r²SCAN+U gives Na3TiF6 (P21/c) a magnetic polarization J of 0.092 T.
r²SCAN predicts that Nb4Rh5In (P4/mmm) has a ΔHf of -0.5 eV atom⁻¹.
r²SCAN gives LaAu3 (P63/mmc) a dNN(Au–Au) of 2.92 Å and a dNN(La–Au) of 3.16 Å.
r²SCAN+rVV10 predicts that C4H8Br2CdO4Pb2 (P-1) has a cell volume per atom of 14 Å³ per atom. Experimentally, C4H8Br2CdO4Pb2 (P-1) has a volume of 14.27 Å³/atom (293 K, diffraction).